First-principles data

formula & space group & system & method & mean atomic volume [Å³/atom] & experimental value \\
\hline
CdSnZn$_2$Te$_4$ & C2 & - & DFT (PBEsol) & 33.2 & - \\
GeSi$_6$C$_6$Sn & R3m & - & optB88-vdW & 12.6 & - \\
ZrTa$_2$VS$_8$ & P2/m & - & r2SCAN+D3(BJ) & 20.0 & - \\
Ce$_2$S$_2$Te & P-3m1 & - & DFT (PBEsol) & 27.1 & - \\
In$_3$As$_2$Sb & Immm & (001) biaxial strain, ε = +2% & DFT-LDA & 24.0 & - \\
Cu3Au-type Ni$_3$Sn & - & - & DFT (PBEsol) & 12.4 & volume = 13.03 Å³/atom (diffraction) \\
WIr$_3$Ni$_4$ & I4/mmm & - & DFT (PBEsol) & 12.5 & - \\
MgRuIn & Amm2 & (001) biaxial strain, ε = -3.6% & r2SCAN meta-GGA & 16.3 & - \\
Pt$_5$Pd & P4/mmm & - & DFT (PBEsol) & 14.9 & - \\
NaB$_6$C & Amm2 & (001) biaxial strain, ε = +3% & MACE-MPA-0 (machine-learned potential) & 8.4 & - \\
SrHgS$_2$O$_8$ & R-3 & - & r2SCAN meta-GGA & 12.8 & - \\
C2H8ClNOGe & P-1 & - & rVV10 & 10.9 & - \\
WZrS$_4$ & Cmm2 & - & optB88-vdW & 20.6 & - \\
ordered Al$_{0.5}$Ga$_{0.5}$N & R-3m & - & r2SCAN-L & 8.9 & - \\
Mg$_2$AgF$_5$ & Cmcm & (001) biaxial strain, ε = -2% & SevenNet-l3i5 (machine-learned potential) & 12.8 & - \\
La$_4$RuAg$_3$ & Pmm2 & - & HSEsol & 26.8 & - \\
Al$_2$GeSe & I-42d & (001) biaxial strain, ε = -1.6% & MS1 & 23.4 & - \\
MgScCuZn & P-43m & - & DFT (PBEsol) & 16.7 & - \\
LiHfIrSi & F-43m & - & DFT (PBEsol) & 14.3 & - \\
Pb2MgCdSn2Se6 & C2 & - & HSE06 hybrid DFT & 26.3 & - \\
CaCoS$_2$O$_8$ & C2/m & - & HSE06 hybrid DFT & 12.5 & - \\
Ba$_2$SrRuSe$_6$ & I4/m & - & DFT (PBEsol) & 27.8 & - \\
SnSi4O9 & C2 & at 6 GPa & HSE06 hybrid DFT & 10.7 & - \\
Zr3AlC & Pm-3m & -0.5% biaxial strain in the (001) plane & r2SCAN meta-GGA & 18.3 & - \\